r2SCAN gives ordered MgTe$_{0.2}$Se$_{0.8}$ (No. 71) (+2% biaxial strain in the (100) plane) an average volume per atom of 22.2 Å³ per atom. PBEsol gives ScPt$_5$Sb (No. 123) (at 1.5 GPa) an average volume per atom of 16.9 Å³ per atom. SevenNet-l3i5 (machine-learned potential) predicts that ordered CdS$_{0.5}$Te$_{0.5}$ (No. 160) has an average volume per atom of 31.0 Å³ per atom. PBEsol predicts that Au$_2$InSn$_4$ (No. 166) has an average volume per atom of 25.2 Å³ per atom. HSE06 gives YRh2B2C (I4/mmm) (at 20 GPa) an average volume per atom of 11.2 Å³ per atom. r2SCAN gives Au$_2$Sn (No. 225) an average volume per atom of 22.2 Å³ per atom. optB88-vdW predicts that AuIF$_6$ (No. 225) has an average volume per atom of 22.2 Å³ per atom. MACE-MPA-0 (machine-learned potential) gives Sr3Ga3Ge2TaO14 (P321) (+3% biaxial strain in the (0001) plane) an average volume per atom of 14.7 Å³ per atom. HSE03 predicts that Ti$_3$Mo$_5$ (No. 123) (-2.4% biaxial strain in the (110) plane) has an average volume per atom of 15.3 Å³ per atom. PET-OMAD-S (machine-learned potential) gives LiAgInTaTe$_4$ (No. 16) an average volume per atom of 30.6 Å³ per atom. PBEsol predicts that tetragonal double perovskite Sr$_2$ZnWO$_6$ has an average volume per atom of 12.4 Å³ per atom. In the lab, Sr2ZnWO6 (Fm-3m) shows a volume of 12.59 Å³/atom (diffraction). HSE06 gives Li2Ti7Nb6O30 (P3) (-4.5% uniaxial strain along [1-100]) an average volume per atom of 11.5 Å³ per atom. PBEsol predicts that Ta$_3$Hf$_2$W$_3$ (No. 71) has an average volume per atom of 17.5 Å³ per atom. MACE-MPA-0 (machine-learned potential) predicts that YFeIn (No. 12) (at 4 GPa) has an average volume per atom of 20.6 Å³ per atom. SevenNet-l3i5 (machine-learned potential) gives SmTeF (No. 129) an average volume per atom of 22.1 Å³ per atom. r2SCAN gives Li$_2$HPS$_4$ (No. 1) an average volume per atom of 18.8 Å³ per atom. PET-OMAD-S (machine-learned potential) predicts that YNiGe$_2$ (No. 63) (+2% biaxial strain in the (010) plane) has an average volume per atom of 17.5 Å³ per atom. r2SCAN predicts that CsY2TlTe4 (P-6m2) has an average volume per atom of 37.4 Å³ per atom. HSE06+D3 predicts that AgNCO (No. 63) (at 8 GPa) has an average volume per atom of 12.4 Å³ per atom. PBEsol predicts that CaRhAs (No. 131) has an average volume per atom of 24.0 Å³ per atom. PBEsol gives MgHg$_2$Be$_2$Te$_5$ (No. 160) (at 3 GPa) an average volume per atom of 27.5 Å³ per atom. MACE-MPA-0 (machine-learned potential) predicts that InCuO (No. 67) has an average volume per atom of 17.7 Å³ per atom. r2SCAN predicts that KBaAs (No. 216) has an average volume per atom of 39.6 Å³ per atom. PET-MAD-S 1.6 (machine-learned potential) predicts that BaYAs (No. 139) has an average volume per atom of 31.3 Å³ per atom.